Simulation summary

According to vdW-DF3-opt1, O6SSrTe (space group R3) has a volume per atom of 20.9 Å3/atom.

According to LDA, Ga2InP2Sb (space group Cm) has a volume per atom of 24.3 Å3/atom.

According to BEEF-vdW, Al3Ru2 (space group I4/mmm) has a volume per atom of 13.9 Å3/atom.

According to optB88-vdW, KNbO3 (space group P4mm) (-3% axial strain in the [001] direction) (remark: doubtful) has a volume per atom of 12.8 Å3/atom. As measured, unstrained KNbO3 (P4mm) has a volume of 12.98 Å³/atom (diffraction).

At the r²SCAN level, HgTl2PbBr4 (space group C2/m) shows a volume per atom of 34.5 Å3/atom.

At the SevenNet-l3i5 (machine-learned potential) level, Ru3Si4W (space group R3) shows a volume per atom of 13.6 Å3/atom.

At the HSE06 level, YZrB4 (space group P6/mmm) (1 + 1 superlattice) shows a volume per atom of 11.0 Å3/atom.

At the LDA level, Ir3NiSi2 (space group P-4m2) shows a volume per atom of 13.8 Å3/atom.

According to MACE-MPA-0 (machine-learned potential), LuGaSe2 (space group Pm) (remark: doubtful) has a volume per atom of 22.3 Å3/atom.

At the r²SCAN level, La4O8Pt3 (space group I4/mmm) shows a volume per atom of 14.9 Å3/atom.

According to r2SCAN+D3(BJ)-ATM, Nb2Rh (space group I4/mcm) has a volume per atom of 16.9 Å3/atom.

According to rMS-RPBEl, AlCo2Si2 (space group P-3m1) has a volume per atom of 12.2 Å3/atom.

At the HSE06 level, Hf4PdAl (space group I422) shows a volume per atom of 20.0 Å3/atom.

At the PET-OMat-S (machine-learned potential) level, GeSi2 (space group I41/amd) (+2% uniaxial strain along [100]) shows a volume per atom of 21.6 Å3/atom.

According to AM05, HfSiZn2 (space group P4/mmm) has a volume per atom of 15.1 Å3/atom.

According to vdW-DF-C09, InO3Sb (space group R3m) has a volume per atom of 15.9 Å3/atom.

At the PBEsol level, Al3GaIn2Sb6 (space group C222) shows a volume per atom of 30.7 Å3/atom.

At the HSE06 level, TaRu2Ag (space group I-4m2) shows a volume per atom of 15.0 Å3/atom.

According to r²SCAN, As2Ga6P3Sb (space group P-4m2) has a volume per atom of 22.4 Å3/atom.

According to LDA, Hf4PdRh (space group P4/mmm) has a volume per atom of 17.9 Å3/atom.

According to LDA, CoSiTa (space group F-43m) has a volume per atom of 14.2 Å3/atom.

At the r²SCAN level, VW3 (space group Cmmm) shows a volume per atom of 15.3 Å3/atom.

According to r²SCAN, Ag5Mg (space group R32) has a volume per atom of 17.4 Å3/atom.

At the SevenNet-0 (machine-learned potential) level, Ti2W (space group I4/mmm) (+3% biaxial strain in the (001) plane) shows a volume per atom of 16.4 Å3/atom.